Simulation summary

| formula | space group | system | theory | remark | result | observed |
|---|---|---|---|---|---|---|
| Cs2LiCoC6N6 | Fm-3m | - | HISS | - | computed max. energy gap near EF 7.718 eV; computed E_LUMO − E_HOMO 7.718 eV | - |
| Cd2Zn4S3Se3 | P3m1 | neutral vacant Zn site (Va_{Zn}) (site 4 of 4), 48-atom cell | optB88-vdW | - | computed max. energy gap near EF 0.961 eV; computed E_LUMO − E_HOMO 0.000 eV | - |
| B7P2As3Sb2 | R3m | Si replacing B (Si_{B}) (next to 1 As and 3 P), 1 in 28 | hybrid DFT (HSE06) | - | computed max. energy gap near EF 0.466 eV; computed E_LUMO − E_HOMO 0.000 eV | - |
| CrAsSe | P213 | neutral H at an interstitial site (H_{i}), 24-atom cell | hybrid DFT (HSE06) | - | computed max. energy gap near EF 1.203 eV; computed E_LUMO − E_HOMO 1.203 eV; net spin magnetic moment per cell 23 μB | - |
| MgMoF5 | C2/c | - | DFT-PBEsol | not the ground state | computed max. energy gap near EF 0.896 eV; computed E_LUMO − E_HOMO 0.896 eV | - |
| magnesium orthosilicate | P-3m1 | Pt replacing Mg (Pt_{Mg}) (site 2 of 2), 25% Pt | hybrid DFT (HSE06) | - | computed max. energy gap near EF 2.758 eV; computed E_LUMO − E_HOMO 2.758 eV; net spin magnetic moment per cell 2 μB; largest on-site spin moment 1.353 μB | undoped Mg2SiO4 (forsterite, Pnma): band gap 7.8 eV |
| Ca5VO6 | C2/m | N replacing O (N_{O}) (site 1 of 2), 1 in 24 | hybrid DFT (HSE06) | not the ground state | computed max. energy gap near EF 2.455 eV; computed E_LUMO − E_HOMO 2.455 eV; net spin magnetic moment per cell 11 μB; largest on-site spin moment 2.459 μB | - |
| Al2B3P4As | R3m | Sb substituting for P (next to 3 B), 1 in 16 | evGW0@PBEsol | - | computed max. energy gap near EF 1.191 eV; computed E_LUMO − E_HOMO 1.191 eV | - |
| SiTe2 | - | neutral Si vacancy in a sheet, 24-atom cell | GLLB-SC | - | computed max. energy gap near EF 2.135 eV; computed E_LUMO − E_HOMO 2.135 eV | - |
| NaAgGa2S4 | I-4 | - | hybrid DFT (HSE06) | - | computed max. energy gap near EF 2.973 eV; computed E_LUMO − E_HOMO 2.973 eV | - |
| ReGe11N12O6 | P1 | - | hybrid DFT (HSE06) | - | computed max. energy gap near EF 2.141 eV; computed E_LUMO − E_HOMO 1.760 eV; largest on-site spin moment 0.455 μB | - |
| Zn8CS7 | P63mc | far pair | DFT-PBEsol | - | computed max. energy gap near EF 2.054 eV; computed E_LUMO − E_HOMO 0.000 eV | - |
| WMo3S4Te4 | Pmm2 | neutral Te vacancy (next to 3 Mo), 24-atom cell | hybrid DFT (HSE06) | - | computed max. energy gap near EF 0.323 eV; computed E_LUMO − E_HOMO 0.323 eV | - |
| Cu2CdSiSe2Te2 | C2 | - | DFT (r2SCAN) | - | computed max. energy gap near EF 0.567 eV; computed E_LUMO − E_HOMO 0.567 eV | - |
| HfSn2S3Se3 | R3 | - | DFT (r2SCAN) | - | computed max. energy gap near EF 0.725 eV; computed E_LUMO − E_HOMO 0.725 eV | - |
| ilmenite nickel titanate | - | Hf replacing Ni (Hf_{Ni}), 1 in 8 | r2SCAN0 | not the ground state | computed max. energy gap near EF 3.663 eV; computed E_LUMO − E_HOMO 0.000 eV; net spin magnetic moment per cell 12 μB; largest on-site spin moment 1.756 μB | - |
| Sr2YSbO6 | R-3 | Hf replacing Y (Hf_{Y}), 25% Hf | SG4 | - | computed max. energy gap near EF 3.476 eV; computed E_LUMO − E_HOMO 0.000 eV | - |
| anticotunnite lithium oxide | - | - | AM05 | - | computed max. energy gap near EF 5.765 eV; computed E_LUMO − E_HOMO 5.765 eV | Li2O (Fm-3m): band gap 8.0 eV (single crystal) |
| MgZnSi2P4 | I-4 | Au substituting for Mg, 1 in 5 | LC-ωPBE | doubtful | computed max. energy gap near EF 4.501 eV | - |
| Hf3Zr2S8Te2 | - | 2D sheet | hybrid DFT (HSE06) | - | computed max. energy gap near EF 0.641 eV; computed E_LUMO − E_HOMO 0.641 eV | - |
| In4Al2P5As | Pmm2 | Pb replacing Al (Pb_{Al}) (site 1 of 2), 1 in 4 | hybrid DFT (HSE06) | doubtful | computed max. energy gap near EF 0.449 eV; net spin magnetic moment per cell 0.000 μB; largest on-site spin moment 0.000 μB | - |
| In3TiGa5Sb9 | P1 | close pair | r2SCAN+D3(BJ) | - | computed max. energy gap near EF 0.326 eV; computed E_LUMO − E_HOMO 0.326 eV | - |
| Ba2SiSSe3 | P21/m | P replacing Se (P_{Se}) (site 1 of 2), 8.33% P | HSE03 | - | computed max. energy gap near EF 1.853 eV; computed E_LUMO − E_HOMO 1.039 eV; net spin magnetic moment per cell 1 μB; largest on-site spin moment 0.402 μB | - |
| Y3Sc4InN8 | Cm | neutral vacant Sc site (Va_{Sc}) (site 1 of 4), 32-atom cell | hybrid DFT (HSE06) | - | computed max. energy gap near EF 1.195 eV; computed E_LUMO − E_HOMO 0.000 eV; largest on-site spin moment 0.481 μB | - |
| beta-lithium iron phosphate | - | Cr replacing Fe (Cr_{Fe}), 1 in 4 | HISS | doubtful | computed max. energy gap near EF 4.404 eV | - |
| sodalite-type Sr4Al6O12S | - | Sn replacing Al (Sn_{Al}), 1 in 12 | evGW0@r2SCAN | - | computed max. energy gap near EF 3.170 eV; computed E_LUMO − E_HOMO 1.945 eV | - |
| LaCuO3 | Ama2 | - | DFT (r2SCAN) | - | computed max. energy gap near EF 1.206 eV; computed E_LUMO − E_HOMO 1.206 eV | - |
| Ba2GeP2 | P21/c | - | hybrid DFT (HSE06) | - | computed max. energy gap near EF 0.959 eV; computed E_LUMO − E_HOMO 0.959 eV | - |
| ScIn2CrS6 | R3 | - | hybrid DFT (HSE06) | - | computed max. energy gap near EF 2.421 eV; computed E_LUMO − E_HOMO 2.421 eV; largest on-site spin moment 2.958 μB | - |
| Rb2Zn3S4 | Ibam | Se replacing S (Se_{S}), 1 in 16 | hybrid DFT (HSE06) | - | computed max. energy gap near EF 3.674 eV; computed E_LUMO − E_HOMO 3.674 eV | - |
| LiBrF4 | I-4 | - | DFT-PBEsol | - | computed max. energy gap near EF 3.381 eV; computed E_LUMO − E_HOMO 3.381 eV | - |
| wurtzite indium phosphide | P63mc | Te replacing In (Te_{In}), 1 in 24 | GW (G0W0@r2SCAN) | - | computed max. energy gap near EF 0.681 eV; computed E_LUMO − E_HOMO 0.681 eV | InP (P63mc): band gap 1.42 eV (nanostructure, 300 K, photoluminescence) |